formula  space group  case  observed  functional  result
RuCo2NiSi8  P4/mmm, #123  -  -  GGA-PBE  cell parameter a 3.797 Å; unit-cell parameter c 11.21 Å; density 5.162 g/cm³; mean nearest-neighbour (NN) spacing 2.327 Å
MgGeFe4O8  F-43m, #216  ferromagnetically ordered  -  GGA-PBEsol  cell parameter a 8.398 Å; density 5.027 g/cm³; mean nearest-neighbour (NN) spacing 1.910 Å
PbCoF4  I4/mcm  -  -  PBE+U  cell parameter a 5.770 Å; unit-cell parameter c 11.17 Å
ZnCdTe2  P-4m2, #115  (001) in-plane biaxial strain of +2.4%  -  DFT-LDA  cell parameter a 4.461 Å; unit-cell parameter c 6.033 Å; density 5.990 g/cm³; mean nearest-neighbour (NN) spacing 2.660 Å; min. Te–1NN distance 2.627 Å; maximum first-shell Te–neighbour separation r_max 2.762 Å
Pt3SSe5  P3m1, #156  uniaxial strain ε = -1% along [11-20]  -  PBE+D3(BJ)  cell parameter a 3.740 Å; unit-cell parameter c 14.41 Å; density 9.695 g/cm³; mean nearest-neighbour (NN) spacing 2.496 Å; min. Se–1NN distance 2.504 Å; maximum first-shell Se–neighbour separation r_max 2.522 Å
monoclinic gallium(III) selenide  -  (001) in-plane biaxial strain of -0.75%  Ga2Se3 (Cc): a = 6.661, b = 11.652, c = 6.649 Å (X-ray powder diffraction, on the paper's own axes)  GGA-PBEsol  cell parameter a 6.614 Å; b 11.58 Å; unit-cell parameter c 6.662 Å; density 5.174 g/cm³; mean nearest-neighbour (NN) spacing 2.398 Å; min. Se–1NN distance 2.353 Å
Co3Sn2  R-3m  +3% biaxial strain in the (0001) plane  -  GGA-PBEsol  cell parameter a 5.368 Å; unit-cell parameter c 18.41 Å; density 8.986 g/cm³; mean nearest-neighbour (NN) spacing 2.544 Å; min. Co–1NN distance 2.505 Å; maximum first-shell Co–neighbour separation r_max 2.798 Å
TiWO5  Pmn21  +1.6% biaxial strain in the (001) plane  -  GGA-PBE  cell parameter a 3.862 Å; b 4.003 Å; unit-cell parameter c 12.50 Å; density 5.358 g/cm³; mean nearest-neighbour (NN) spacing 1.803 Å; min. O–1NN distance 1.677 Å
HfTaSi2  R-3m, #166  -  -  r²SCAN  cell parameter a 3.687 Å; unit-cell parameter c 18.23 Å; density 9.644 g/cm³; mean nearest-neighbour (NN) spacing 2.597 Å
hafnium silicate  Pmmm, #47  under 5 GPa pressure  HfSiO4 (tetragonal, I41/amd) at ambient pressure: density = 7 g/cm³ (298 K)  r²SCAN  cell parameter a 2.943 Å; b 6.356 Å; unit-cell parameter c 6.491 Å; density 7.401 g/cm³; mean nearest-neighbour (NN) spacing 1.874 Å
Ge9C  Cm, #8  (010) in-plane biaxial strain of +3%  -  GGA-PBEsol  cell parameter a 13.15 Å; b 3.811 Å; unit-cell parameter c 9.756 Å; density 5.189 g/cm³; mean nearest-neighbour (NN) spacing 2.308 Å; min. C–1NN distance 2.049 Å
W2MoO9  Cmmm, #65  (001) in-plane biaxial strain of +1%  -  GGA-PBE  cell parameter a 7.534 Å; b 13.02 Å; unit-cell parameter c 3.825 Å; density 5.378 g/cm³; mean nearest-neighbour (NN) spacing 1.921 Å; min. Mo–1NN distance 1.912 Å
WMoN2  P-6m2, #187  (0001) in-plane biaxial strain of -1.2%  -  GGA-PBEsol  cell parameter a 2.798 Å; unit-cell parameter c 22.94 Å; density 13.15 g/cm³; mean nearest-neighbour (NN) spacing 2.153 Å; min. N–1NN distance 2.142 Å; maximum first-shell N–neighbour separation r_max 2.176 Å
BaCuAlH6  F-43m, #216  -  -  GGA-PBEsol  cell parameter a 7.429 Å; density 3.789 g/cm³; mean nearest-neighbour (NN) spacing 1.932 Å
LuCr3B4O12  R32, #155  -  -  PBE+U  cell parameter a 9.542 Å; unit-cell parameter c 7.584 Å
ilmenite nickel(II) titanate  -  -  a = 5.037, c = 13.803 Å (diffraction)  PBE+U  cell parameter a 5.075 Å; unit-cell parameter c 13.96 Å